{"compound": "ilmenite-type NaNbO3", "space_group": "R-3", "method": "r2SCAN", "remark": "doubtful: it includes the strain energy of another functional's geometry", "formation energy [eV atom⁻¹]": -2.66, "lab value": "NaNbO3 (Pbcm): formation enthalpy = -1315.9 kJ/mol (298 K)"}
{"compound": "MoSe4W", "space_group": "P-6m2, #187", "method": "PBE", "calculated widest gap in the density of states around E_F [eV]": 0.793, "calculated gap between the highest occupied and lowest unoccupied levels [eV]": 0.793, "lab value": "Mo0.5W0.5Se2 (monolayer, P63/mmc): optical gap = 1.57 eV (monolayer, 300 K, photoluminescence)"}
{"compound": "eta-AuSn4", "space_group": "Ccce", "system": "(001) surface, 10.0 Å film", "method": "PBE", "γ_surf [J/m^2]": 0.41}
{"compound": "Ge2SeSnTe2", "space_group": "P3m1, #156", "system": "(11-20) surface, t_film = 6.3 Å", "method": "LDA", "ionisation energy [eV]": 4.87}
{"compound": "YScSi2O7", "space_group": "C2/m", "system": "neutral Si interstitial, 44-atom cell, from the pure elements", "method": "PBEsol", "energy of formation [eV]": 4.39}
{"compound": "O2Zr", "space_group": "P42/nmc, #137", "system": "(100) surface, t_film = 9.0 Å", "method": "PBE", "⟨d_NN⟩ [angstrom]": 2.067, "extent of the slab's atomic coordinates along the surface normal [angstrom]": 7.394, "minimum interatomic distance [angstrom]": 2.017}
{"compound": "S2Se2TaW", "space_group": "P3m1, #156", "system": "antimony incorporated on the selenium sublattice (site 1 of 4), 1 out of 12", "method": "PBE+D3(BJ)", "remark": "doubtful: the average over energy may be far from the value at the Fermi level itself, and can even change the other way", "electronic density of states near the Fermi level (within about 0.4 eV) [states/eV per atom]": 0.368}
{"compound": "AsGaInN", "space_group": "R3m, #160", "method": "PBE", "formation energy [eV atom⁻¹]": 0.21}
{"compound": "BN", "system": "free-standing 2D crystal", "method": "r²SCAN+rVV10", "ionisation energy [eV]": 6.01}
{"compound": "MgO2Zn", "space_group": "P4/mmm, #123", "system": "neutral vacant oxygen site (next to 4 Mg and 2 Zn), periodic cell with 32 atoms", "method": "HSE06", "calculated widest gap in the density of states around E_F [eV]": 2.643, "calculated gap between the highest occupied and lowest unoccupied levels [eV]": 2.643, "lab value": "MgO2Zn (alloy, P63mc): band gap = 4.5 eV (film)"}
{"compound": "MoN2W", "space_group": "Pmm2, #25", "method": "PBEsol", "incompressibility [GPa]": 390}
{"compound": "Br8CoZn3", "system": "free-standing 2D crystal", "method": "r2SCAN", "EA [eV]": 5.27}
{"compound": "Ge5PbSi3Sn", "space_group": "P1, #1", "method": "r2SCAN", "mean bond length at the Pb site for 4-fold coordination [angstrom]": 2.698}
{"compound": "rock-salt AsSc", "space_group": "Fm-3m, #225", "system": "neutral vacant scandium site, periodic cell with 32 atoms", "method": "r2SCAN", "electronic density of states near the Fermi level (within about 0.4 eV) [states/eV per atom]": 0.219}
{"compound": "L10 CuNi", "method": "revPBE", "remark": "doubtful: it includes the strain energy of another functional's geometry", "ΔE_mix vs. Fm-3m Ni and Fm-3m Cu [meV atom⁻¹]": 54.28}
{"compound": "Cd2HgS4Zn", "space_group": "P3m1, #156", "system": "silver incorporated on the mercury sublattice, 1 out of 4", "method": "HSE06", "remark": "doubtful", "total magnetization of the cell [μ_B]": 0.000, "maximum site-projected spin moment [μ_B]": 0.000}
{"compound": "O2Ti(B)", "space_group": "C2/m, #12", "system": "(100) surface, t_film = 17.6 Å", "method": "WC", "EA [eV]": 4.75, "lab value": "TiO2 (rutile, P42/mnm): electron affinity = 4 eV"}
{"compound": "CoNiRu2", "space_group": "Pmmm, #47", "system": "(110) surface, t_film = 4.2 Å", "method": "MACE-MPA-0 (machine-learned potential)", "γ_surf [J/m^2]": 1.94}
{"compound": "AlNbRu2", "space_group": "Fm-3m, #225", "system": "(110) surface, t_film = 8.7 Å", "method": "r2SCAN", "electronic density of states near the Fermi level (within about 0.2 eV) [states/eV per atom]": 0.512}
{"compound": "NbO4Y", "space_group": "P2/c, #13", "system": "neutral yttrium-on-niobium antisite, pure-element reservoirs, 24-atom supercell", "method": "SevenNet-l3i5 (machine-learned potential)", "energy of formation [eV]": 3.16}
{"compound": "tetragonal C2La", "space_group": "I4/mmm, #139", "system": "nitrogen incorporated on the carbon sublattice, 1 out of 16", "method": "PBEsol", "ΔE_sub [eV]": -1.75}
{"compound": "CdMgSSe", "space_group": "P3m1, #156", "system": "neutral vacant cadmium site, pure-element reservoirs, 36-atom supercell", "method": "PET-OMat-S (machine-learned potential)", "energy of formation [eV]": 3.18}
{"compound": "MoSi6W2", "space_group": "C2/m, #12", "method": "PBEsol", "formation energy [eV atom⁻¹]": -0.49}
{"compound": "Ni3Cd2Sn2", "space_group": "C2/m", "system": "(001) surface, 4.9 Å film", "method": "MACE-MPA-0 (machine-learned potential)", "γ_surf [J/m^2]": 0.75}